We ran HSE06+D3(BJ) on InGaSe2I2 (Cm) (+1.5% biaxial strain in the (010) plane) and found that its lowest q = 0 optical phonon frequency ν_opt (minus sign if imaginary) is 30.35 cm^-1.

When RbKLi2Se2 (P4mm) is calculated with PBEsol+D3(BJ), the lowest q = 0 optical phonon frequency ν_opt (minus sign if imaginary) is 82.60 cm^-1.

When hexagonal N (P63/mmc) (+3% uniaxial strain along [11-20]) is calculated with r2SCAN+D3(BJ), the lowest q = 0 optical phonon frequency ν_opt (minus sign if imaginary) is -57.18 cm^-1.

When tetragonal IrZn3 (I4/mmm) is calculated with PET-OMAD-S (machine-learned potential), the lowest q = 0 optical phonon frequency ν_opt (minus sign if imaginary) is 102.0 cm^-1.

We ran r2SCAN on monoclinic Na2K2GeO4 (C2/m) and found that its lowest q = 0 optical phonon frequency ν_opt (minus sign if imaginary) is -181.1 cm^-1, its ε∞ (isotropic average) is 3.406 and its n∞ (orientational average) is 1.845.

When orthorhombic CuRuMo3Nb3 (Pmm2) is calculated with PET-OMat-S (machine-learned potential), the lowest q = 0 optical phonon frequency ν_opt (minus sign if imaginary) is 91.99 cm^-1.

We ran SOGGA on InGa4AlSb6 (P3m1) (-1.5% uniaxial strain along [11-20]) and found that its lowest q = 0 optical phonon frequency ν_opt (minus sign if imaginary) is 24.56 cm^-1.

We ran HSE06 on rhombohedral Sc2SbAsO6 (R3m) (+1.6% biaxial strain in the (10-10) plane, other dimensions held) and found that its lowest q = 0 optical phonon frequency ν_opt (minus sign if imaginary) is 72.13 cm^-1.

When rhombohedral VMo2C2 (R-3m) is calculated with PET-OMat-S (machine-learned potential), the lowest q = 0 optical phonon frequency ν_opt (minus sign if imaginary) is 107.5 cm^-1.

We ran PET-OMat-S (machine-learned potential) on tetragonal W2SiP (P4mm) and found that its lowest q = 0 optical phonon frequency ν_opt (minus sign if imaginary) is 141.8 cm^-1.

We ran PBEsol on CsAgF6 (R-3m) (at 1.5 GPa) and found that its lowest q = 0 optical phonon frequency ν_opt (minus sign if imaginary) is -46.15 cm^-1, its ε∞ (isotropic average) is 2.989 and its n∞ (orientational average) is 1.729.

When α-SnS (Pnma) (-1.2% biaxial strain in the (010) plane) is calculated with PBEsol (remark: doubtful: it relaxed to a cell whose proportions differ from the given one's by over 8%), the lowest q = 0 optical phonon frequency ν_opt (minus sign if imaginary) is 39.66 cm^-1, the average κL at 300 K is 2.226 W/m·K and the average lattice thermal conductivity of the isotopically pure crystal at 300 K is 2.264 W/m·K. Measurements on unstrained SnS (Pnma) find a thermal conductivity of 2.42 W/(m K) (single crystal, 300 K, light flash and DSC).